Calculated properties

Formula; Symmetry; Case; Method; Remark; Computed lowest direct band-gap energy E_dir [eV]; experimental value
rutile (TiO₂); -; -; DFT (r2SCAN); -; 2.211; smallest direct gap = 3.2 eV (rutile)
ordered AlTe₀.₂₅Se₀.₅S₀.₂₅; P3m1; -1.5% biaxial strain in the (0001) plane; GW (G0W0@PBE); -; 2.336; -
wurtzite ZnO; P63mc; -; DFT-PBEsol; -; 0.681; band gap = 3.4 eV (0 K)
Sc₂YAlO₆; R3; on the lattice of Sc2InAlO6; PBE0; -; 7.105; -
NaCuO; I4/mmm; -; RPBE; -; 1.507; -
Li₃AgCl₃Br; I4mm; +2% uniaxial strain along [110]; PBE+D3(BJ); -; 3.260; -
Na2S; P63/mmc; -; PBEsol+D3(BJ); -; 1.921; -
beta-LiAlH₄; -; -1% uniaxial strain along [001]; PBE+D3(BJ); -; 3.846; -
Hf₂SnS₃Se₃; -; nanosheet, -3% biaxial strain in its plane; HSE06@PBE; -; 1.602; -
h-BN; P63/mmc; -0.75% uniaxial strain along [0001]; HSE06@PBE; -; 4.769; BN (hexagonal (layered), P63/mmc): smallest direct gap = 6.42 eV (film, 300 K, photocurrent excitation spectroscopy)
K2NaAlF6; Fm-3m; -0.75% biaxial strain in the (111) plane; DFT-PBEsol; -; 7.091; -
ZnIn2O4; Pnma; -2.4% uniaxial strain along [100]; DFT-PBEsol; -; 0.820; -
β-Sn3N4; P63/m; -3% biaxial strain in the (0001) plane; DFT (r2SCAN); -; 0.761; unstrained Sn3N4 (γ, spinel, Fd-3m): band gap = 1.6 eV (direct, approximate)
YGa₂AlAs₄; Pm; -; HSE06@PBE; -; 1.472; -
MoS₂; -; nanosheet, +1.5% uniaxial strain in its plane, at right angles to a shortest lattice vector; hybrid DFT (HSE06); -; 2.075; -
PbO; -; nanosheet, +3% uniaxial strain in its plane, at right angles to a shortest lattice vector; DFT (r2SCAN); -; 2.943; -
Pb2SSe; P21/m; -; DFT-PBE; -; 0.460; PbS0.5Se0.5 (alloy, Fm-3m): band gap = 0.33 eV (300 K)
ordered Sn₀.₅Ge₀.₂₅Si₀.₂₅O₂; Cmm2; -; hybrid DFT (HSE06); -; 3.586; -
Cs₄PtNiH₄; P4/mmm; -; DFT-PBEsol; -; 0.424; -
HfZrSnS₆; P3m1; +1.5% biaxial strain in the (0001) plane; HSE06@PBE; -; 2.586; -
cubic AlF₃; -; -; PBE+D3(BJ); -; 8.488; AlF3 (R-3c): band gap = 11.0 eV (approximate value)
ordered HfSn₀.₅Si₀.₂₅Ge₀.₂₅O₄; Pmmm; -; DFT-PBE; -; 1.909; -
HfSi₇C₈; P3m1; on the lattice of GeSi7C8; B3LYP; -; 2.724; -
magnesite (MgCO3); R-3c; +3% biaxial strain in the (0001) plane; revPBE; -; 5.696; -
wurtzite LiF; -; -; DFT-PBE; -; 7.388; LiF (Fm-3m): band gap = 13.7 eV (single crystal, optical absorption)
γ-TeO₂; -; +2.4% uniaxial strain along [100], other dimensions held; PBE+D3(BJ); -; 3.009; unstrained TeO2 (alpha-TeO2 (paratellurite), P41212): smallest direct gap = 3.79 eV (powder, diffuse reflectance spectroscopy)
Sr₂Ca₂As₂O; Cmm2; -; PBE0@PBE; -; 2.836; -
KAgSiF₆; F4̄3m; -; DFT (r2SCAN); -; 3.802; -
Ba₂ZrPbO₆; P4/mmm; -; HSE06@PBE; -; 3.697; -
ordered LaGa₀.₅Al₀.₅O₃; P4/mmm; at 5 GPa; DFT-PBEsol; -; 3.555; -
rock-salt GeTe; -; at 2 GPa; PBE+SOC; doubtful: the gap is so narrow that the bands may be crossed or inverted; 0.120; -
HfZr₂GeO₈; Pmm2; -; hybrid DFT (HSE06); -; 2.280; -